Calculated properties

Ti3GeO8 (Pmmm) by HSE06 hybrid DFT => theoretical smallest direct gap 3.039 eV
RbLiMg3O4 (Cm, #8) by HSE12s => theoretical smallest direct gap 5.449 eV
In2AlGaN3As (Cm, #8) by DFT (PBEsol) => density of states within about 0.2 eV of the Fermi level 0.122 states/eV per atom
H2InBr5 (P1) by rVV10 => bulk modulus 10 GPa
Mo2PtRh (I4/mmm, #139) by DFT (PBEsol) (remark: without LO-TO splitting) => highest zone-center phonon 221 cm-1
AlGa2NAs2 (Imm2, #44), ε_[100] = +2.25%, uniaxial by GAM (remark: without LO-TO splitting) => highest zone-center phonon 430 cm-1
ZrTiCu (I4mm, #107) by DFT-LDA => density of states within about 0.2 eV of the Fermi level 0.641 states/eV per atom, mean Fermi velocity 3.439 10⁵ m/s
Mg2HgZn5Se8 (P3m1, #156), ε_[11-20] = +1.5%, uniaxial by SevenNet-0 (machine-learned potential) => volume 25 Å³/atom
ScInW2N6 (Pm, #6), ε_biax = -3% in the (100) plane by HSE06 hybrid DFT => volume 14 Å³/atom
HfSeTe (P3m1, #156), ε_biax = +2% in the (0001) plane by r2SCAN+D3(BJ) => volume 29 Å³/atom
In5NAs4 (R3m, #160) by DFT (PBEsol) => density of states within about 0.2 eV of the Fermi level 0.098 states/eV per atom
Ba2AgAu4Sb3 (P-4m2, #115) by PET-OMAD-S (machine-learned potential) => formation energy -0.6 eV/atom
BaSe3 (Pc) by DFT (PBEsol) => theoretical smallest direct gap 0.462 eV [experimental value: BaSe3 (P-421m): smallest direct gap 1.7 eV (powder, optical absorption edge)]
Ta2VRh (P4/mmm, #123) by HSE06 hybrid DFT => lowest optical phonon at the zone centre (negative if imaginary) 89.45 cm⁻¹
Sc2GaSi2 (P4/mbm) by HSE06 hybrid DFT => formation energy -0.7 eV/atom
Ni3Ga2Al (P-3m1, #164) by r2SCAN meta-GGA => density of states within about 0.2 eV of the Fermi level 0.418 states/eV per atom, Drude plasma energy (mean over directions) 7.214 eV, Drude plasma energy (in the basal plane) 7.256 eV, Drude plasma energy (along c) 7.129 eV, resistivity times mean free path, ρλ (mean over directions) 7.337 10⁻¹⁶ Ω m², resistivity times mean free path, ρλ (in the basal plane) 7.248 10⁻¹⁶ Ω m²
Cs2Ac2SeS3 (Pm, #6), under uniaxial strain of +1.6% in the [100] direction, other dimensions fixed by DFT (PBEsol) => energy relative to the unstrained cell 1.815 meV/atom, uniaxial stress, positive in tension 1.039 GPa
Ti2SnSe6 (P-3m1, #164), keeping the Hf2SnSe6 lattice by r2SCAN+D3(BJ) => lowest optical phonon at the zone centre (negative if imaginary) 14.31 cm⁻¹
HfAu2CuZn2 (C2/m) by r2SCAN+SOC => volume 16 Å³/atom
Au2HgGeS2Se2 (C2) by DFT (PBEsol) => electron effective mass 0.29 m_e
YSbO3 (R3m, #160) by MACE-MPA-0 (machine-learned potential) => lowest optical phonon at the zone centre (negative if imaginary) 127.9 cm⁻¹
stannic sulfide (Pna2_1, #33) by DFT-LDA => volume 25 Å³/atom
chalcopyrite cadmium silicon diarsenide (I-42d, #122) by r2SCAN meta-GGA (remark: doubtful: two programs disagree under PBEsol) => formation energy -0.2 eV/atom [experimental value: formation enthalpy -74.5 kJ/mol]
MgHg3S4 (P-43m, #215) by r2SCAN meta-GGA (remark: without LO-TO splitting) => highest zone-center phonon 329 cm-1
Cd4HgZnSe6 (P3m1, #156) by MACE-MPA-0 (machine-learned potential) => shear modulus (Hill average) 13.91 GPa, Young's modulus (Hill average) 37.51 GPa, elastic constant C11 59.43 GPa, elastic constant C12 34.23 GPa, elastic constant C13 27.03 GPa, elastic constant C33 76.05 GPa
epsilon-FeSi (P213), +2% biaxial strain in the (001) plane by r2SCAN meta-GGA => energy relative to the unstrained cell 12.25 meV/atom, mean in-plane stress, positive in tension 8.969 GPa
Si2CGe (P-4m2) by r2SCAN meta-GGA => resistivity times mean free path, ρλ (along c) 93.31 10⁻¹⁶ Ω m²
Y2PtAl (Amm2, #38) by r2SCAN meta-GGA => lattice constant a 4.340 Å, lattice constant b 3.926 Å, lattice constant c 11.01 Å, density 7.081 g/cm³, mean distance to the nearest neighbour 2.848 Å, mean distance from Al to its 2 nearest neighbours 2.655 Å
Hf2PtS5Se (P3m1, #156), under uniaxial strain of +2% in the [1-100] direction, other dimensions fixed by DD-RSH-CAM => theoretical smallest direct gap 2.104 eV
HgBr2 (Cmc21) by r2SCAN+D4 => theoretical band gap 2.7 eV [experimental value: band gap 3.6 eV]
Sc4PAs3 (Cmmm), +3% uniaxial strain along [010] by PET-OMat-S (machine-learned potential) => volume 21 Å³/atom
delafossite PdCoO2, ε_biax = +1.2% in the (0001) plane by HSE06 hybrid DFT (remark: without LO-TO splitting) => highest zone-center phonon 747 cm-1 [experimental value: unstrained PdCoO2 (delafossite, R-3m): highest zone-centre phonon 730 cm⁻¹ (single crystal)]